First-principles data

compound & space group & functional & V/N [Å³ per atom] & measured \\
\hline
Ca$_{4}$LaN$_{3}$ & R$\bar{3}$m, No. 166 & vdW-DF-cx & 22.3 & - \\
CaHf$_{3}$B$_{8}$ & P6/mmm, No. 191 & DFT-r2SCAN & 10.3 & - \\
RbKPdP$_{2}$ & Cmcm, No. 63 & r²SCAN+rVV10 & 27.4 & - \\
KGeB3 & R-3m & DFT-r2SCAN & 13.4 & - \\
MgSiP$_{2}$ (magnesium silicon phosphide) & Pna2$_{1}$, No. 33 & HSEsol & 20.6 & MgSiP2 (I-42d): volume 20.65 Å³/atom (diffraction) \\
Os2IrSi4 & I41/a & DFT-r2SCAN & 14.7 & - \\
Hf$_{4}$Zr$_{6}$Rh$_{9}$AuSn$_{2}$Bi$_{8}$ & P$\bar{4}$, No. 81 & DFT-r2SCAN & 21.8 & - \\
Rb$_{2}$O (rubidium oxide) & P$\bar{3}$m1, No. 164 & optB86b-vdW & 29.0 & Rb2O (Fm-3m): volume 25.52 Å³/atom (diffraction) \\